First-principles data

Crystal & Symmetry & System & measured & Functional & Remark & Result \\
\hline
Pb2SnCdTe4 & R3m & R3m order with 20% unlike pairs & - & r²SCAN & - & calculated bandgap 0.36 eV \\
Al2B3N4As & Imm2 & - & - & rev-vdW-DF2 & - & V/N 10.2 Å³ per atom \\
Mn₃Pt intermetallic & Pm3̄n & magnetic moments in a 120° arrangement & Mn3Pt (Pm-3m): ordered moment 3 μB (for Mn, give or take 0.3, at 77 K, by neutron diffraction, on a powder) & BLYP & - & near-Fermi-level density of states (DOS, window half-width ≈ 0.2 eV) 1.586 states/eV per atom; maximum site-projected spin moment 1.675 μ_B \\
yttrium silver oxide Y₃AgO & P4/mbm & - & - & AM05 & doubtful: it includes the strain energy of another functional's geometry & heat of formation -1.28 eV atom⁻¹ \\
WRu₂Al₆ intermetallic & Fmmm & - & - & GGA-PBEsol & - & V/N 14.3 Å³ per atom \\
Mn₇MgS₄Se₄ & P3m1 & - & - & GGA-PBEsol & not the ground state & heat of formation -0.42 eV atom⁻¹ \\
PtFeCo6 & Cmmm & - & - & r²SCAN & - & heat of formation -0.04 eV atom⁻¹ \\
WAgP₂S₆ & P2/c & - & - & TASK & - & near-Fermi-level density of states (DOS, window half-width ≈ 0.4 eV) 0.131 states/eV per atom \\
niobium indium gallium carbide Nb₄InGaC₂ & P6̄m2 & under biaxial strain of -0.8% in the (0001) plane & - & PET-MAD-S 1.6 (machine-learned potential) & - & V/N 15.0 Å³ per atom \\
RbAgPtF6 & P312 & - & - & GGA-PBEsol & - & static dielectric constant κ 5.8 \\
silver radium rhenium oxide AgRa₂ReO₆ & Fm3̄m & - & - & r²SCAN & - & calculated bandgap 1.22 eV \\
BaCdAsF & P4/nmm & - & - & SevenNet-0 (machine-learned potential) & - & V/N 24.2 Å³ per atom \\
Ta₃W₂Mo₃ intermetallic & Pmmm & under biaxial strain of +2% in the (001) plane & - & MN15-L & - & near-Fermi-level density of states (DOS, window half-width ≈ 0.2 eV) 0.512 states/eV per atom \\
Y₃SiN & Pm3̄m & - & - & N12 & - & Poisson's ratio (Hill) 0.226; polycrystalline longitudinal elastic wave velocity v_l 6.335 km s⁻¹; transverse sound velocity v_t of the polycrystalline aggregate 3.768 km s⁻¹; Debye temperature (elastic) 460.4 K \\
IrCu & Pm-3m & - & - & GGA-PBEsol & - & near-Fermi-level density of states (DOS, window half-width ≈ 0.2 eV) 1.547 states/eV per atom; mean Fermi velocity ⟨v_F⟩ 3.299 10⁵ m/s; spin polarisation in the vicinity of the Fermi level -2.01 %; maximum site-projected spin moment 0.388 μ_B \\
scheelite-type MoBaO₄ & I4₁/a & under biaxial strain of +3% in the (001) plane & - & HSE & - & strain along the (001) plane normal -2.870 % \\
La₄Ge₂SSe & Cmmm & - & - & r²SCAN & - & V/N 29.0 Å³ per atom \\
Mg₂BO₃F & R3̄c & - & - & GGA-PBEsol & - & elastic constant C33 83.17 GPa; elastic constant C44 5.82 GPa; Poisson's ratio (Hill) 0.387 \\
NbCu₃ intermetallic & I4/mmm & - & - & GGA-PBEsol & - & heat of formation 0.09 eV atom⁻¹ \\
FeCoNi₆ intermetallic & P4/mmm & - & - & r²SCAN & without LO-TO splitting & highest phonon wavenumber at q = 0 (without LO–TO splitting) 295 cm⁻¹ \\
CoMoIrRh & Pmmm & - & - & OFR2 & - & V/N 13.2 Å³ per atom \\
cobalt telluride CoTe & I4̄m2 & - & - & optB86b-vdW & - & V/N 22.3 Å³ per atom \\
strontium tantalum oxide Sr₃Ta₂O₈ & R3̄m & under uniaxial strain of +2% in the [11̄00] direction, other dimensions fixed & - & GGA-PBEsol & - & E_strain 1.627 meV per atom; applied uniaxial stress (σ > 0 for tension) 1.939 GPa \\
potassium sodium aluminum germanide KNaAl₂Ge₂ & P4mm & 4 GPa & - & GGA-PBEsol & - & cell length a 4.125 angstrom; length of lattice vector c 7.440 angstrom; density ρ 3.427 g/cm^3; average nearest-neighbour interatomic distance 2.760 angstrom; shortest Al–X distance (X in the first shell) 2.580 angstrom; d_max from Al to its first coordination shell 2.582 angstrom \\
mercury vanadium fluoride HgVF₆ & R3̄ & - & - & r²SCAN & doubtful & heat of formation -2.53 eV atom⁻¹ \\
ZrV2N & P4/nmm & - & - & HSE12s & - & lowest zone-center optical phonon frequency (negative if imaginary) -63.28 cm⁻¹ \\
Ti2InN & R3m & - & - & MS2 & doubtful: it includes the strain energy of another functional's geometry & heat of formation -1.12 eV atom⁻¹ \\
HfTiVSe6 & Cm & - & - & HSE06+D3(BJ) & - & net spin moment 0.17 Bohr magnetons per atom \\
Zn2SeTe & P-4m2 & - & - & GGA-PBEsol & - & V/N 25.1 Å³ per atom \\
scandium zinc tin nitride Sc₂ZnSnN₄ & Pm & - & - & GGA-PBEsol & - & Debye temperature (elastic) 430.0 K \\
C2Cl4N3P & Cmcm & - & - & rev-vdW-DF2 & - & electron band mass 4.87 m0 \\
LaPtAuIn₂ intermetallic & P4/nmm & - & - & r²SCAN & doubtful: it includes the strain energy of another functional's geometry & heat of formation -0.80 eV atom⁻¹ \\